DFT results

[PBE] hexagonal aluminum nitride AlN in P63/mmc: Hill-averaged shear modulus G_H = 176.1 GPa, E_VRH = 424.6 GPa, energy relative to zinc blende = 309.4 meV/atom, Poisson's ratio from the Hill-averaged bulk and shear moduli = 0.206, v_L (polycrystal) = 10.97 km/s [expt.: AlN (P63mc): shear modulus = 128 GPa (isotropic average), Poisson's ratio = 0.238 (ceramic, hot pressed, 1% porosity), longitudinal speed of sound = 10570 m/s; AlN (hexagonal, P63mc): Young's modulus = 310 GPa]
[PBEsol] tetragonal ordered Sc0.5Al0.5N in P4/mmm: Hill-averaged shear modulus G_H = 177.7 GPa, E_VRH = 422.7 GPa, single-crystal elastic constant C11 = 487.3 GPa, single-crystal elastic constant C12 = 65.05 GPa, single-crystal elastic constant C13 = 133.3 GPa
[SevenNet-0 (machine-learned potential)] AgLiTa2O6 in Cmmm: Hill-averaged shear modulus G_H = 81.09 GPa, E_VRH = 206.9 GPa, Poisson's ratio from the Hill-averaged bulk and shear moduli = 0.276, v_L (polycrystal) = 5.778 km/s, polycrystalline transverse sound velocity = 3.216 km/s, Debye characteristic temperature from elastic data = 464.1 K
[r2SCAN] Ba2AlTaO6 in P4/mmm: Hill-averaged shear modulus G_H = 117.5 GPa, E_VRH = 287.8 GPa, single-crystal elastic constant C11 = 342.0 GPa, single-crystal elastic constant C12 = 110.9 GPa, single-crystal elastic constant C13 = 110.7 GPa
[MACE-MPA-0 (machine-learned potential)] tetragonal ordered Sn0.25Si0.75 in P-4m2: Hill-averaged shear modulus G_H = 31.84 GPa, E_VRH = 83.55 GPa, single-crystal elastic constant C11 = 119.9 GPa, single-crystal elastic constant C12 = 41.73 GPa, single-crystal elastic constant C13 = 59.28 GPa, single-crystal elastic constant C33 = 107.0 GPa
[PET-OMAD-S (machine-learned potential)] cubic Lu-In compound LuIn3 in Pm-3m, using the LaIn3 cell parameters: Hill-averaged shear modulus G_H = 12.62 GPa, E_VRH = 33.87 GPa, single-crystal elastic constant C11 = 51.00 GPa, single-crystal elastic constant C12 = 27.94 GPa, single-crystal elastic constant C44 = 13.41 GPa, Poisson's ratio from the Hill-averaged bulk and shear moduli = 0.342
[PBE] Li2TaAsO6 in P4/m: Hill-averaged shear modulus G_H = 114.1 GPa, E_VRH = 277.5 GPa, single-crystal elastic constant C11 = 277.5 GPa, single-crystal elastic constant C12 = 121.3 GPa, single-crystal elastic constant C13 = 61.78 GPa, single-crystal elastic constant C33 = 431.7 GPa
[MACE-MPA-0 (machine-learned potential)] wurtzite InAs in P63mc, on the lattice of InP: Hill-averaged shear modulus G_H = 19.59 GPa, E_VRH = 54.43 GPa, single-crystal elastic constant C11 = 108.4 GPa, single-crystal elastic constant C12 = 78.59 GPa, single-crystal elastic constant C13 = 56.31 GPa, single-crystal elastic constant C33 = 140.0 GPa [expt.: unstrained InAs (F-43m): shear modulus = 29.5 GPa (isotropic average of measured elastic constants), Young's modulus = 74 GPa]
[RPBE+D3] wurtzite AlSb in P63mc: Hill-averaged shear modulus G_H = 29.09 GPa, E_VRH = 73.71 GPa, single-crystal elastic constant C11 = 95.13 GPa, single-crystal elastic constant C12 = 36.08 GPa, single-crystal elastic constant C13 = 24.82 GPa [expt.: AlSb (F-43m): Young's modulus = 83 GPa (polycrystal, 298 K); AlSb (zincblende, F-43m): shear modulus = 31.1 GPa (isotropic polycrystal average)]
[MACE-MPA-0 (machine-learned potential)] tetragonal ordered Mn3In0.5Ga0.5N in P4/mmm: Hill-averaged shear modulus G_H = 73.54 GPa, E_VRH = 185.0 GPa, single-crystal elastic constant C11 = 211.6 GPa, single-crystal elastic constant C12 = 79.88 GPa, single-crystal elastic constant C13 = 83.98 GPa, single-crystal elastic constant C33 = 226.6 GPa
[LDA] cubic perovskite TlCaF3, using the CsCaF3 cell parameters: Hill-averaged shear modulus G_H = 25.56 GPa, E_VRH = 66.46 GPa, single-crystal elastic constant C11 = 117.5 GPa, single-crystal elastic constant C12 = 24.33 GPa, single-crystal elastic constant C44 = 16.70 GPa
[SevenNet-l3i5 (machine-learned potential)] orthorhombic RbB3C5 in Amm2: Hill-averaged shear modulus G_H = 32.93 GPa, E_VRH = 87.48 GPa
[PBE] hexagonal diamond Sn in P63/mmc: Hill-averaged shear modulus G_H = 21.73 GPa, E_VRH = 53.90 GPa, single-crystal elastic constant C11 = 66.43 GPa, single-crystal elastic constant C12 = 21.80 GPa, single-crystal elastic constant C13 = 14.51 GPa, single-crystal elastic constant C33 = 76.98 GPa [expt.: Sn (I41/amd): Young's modulus = 44.3 GPa (298 K); Sn (tetragonal, I41/amd): shear modulus = 20.38 GPa (polycrystal)]
[PBEsol] β-NaBH4 in P42/nmc: Hill-averaged shear modulus G_H = 13.06 GPa, E_VRH = 33.17 GPa, single-crystal elastic constant C11 = 47.62 GPa, single-crystal elastic constant C12 = 10.24 GPa, single-crystal elastic constant C13 = 12.51 GPa
[r2SCAN] Y2InN3 in P-3m1, on the lattice of Sc2InN3: Hill-averaged shear modulus G_H = 159.4 GPa, E_VRH = 413.0 GPa, single-crystal elastic constant C11 = 558.6 GPa, single-crystal elastic constant C12 = 225.8 GPa, single-crystal elastic constant C13 = 241.2 GPa
[PET-OMAD-S (machine-learned potential)] orthorhombic scandium tantalum boride ScTaB4 in Pmmm: Hill-averaged shear modulus G_H = 215.4 GPa, E_VRH = 488.4 GPa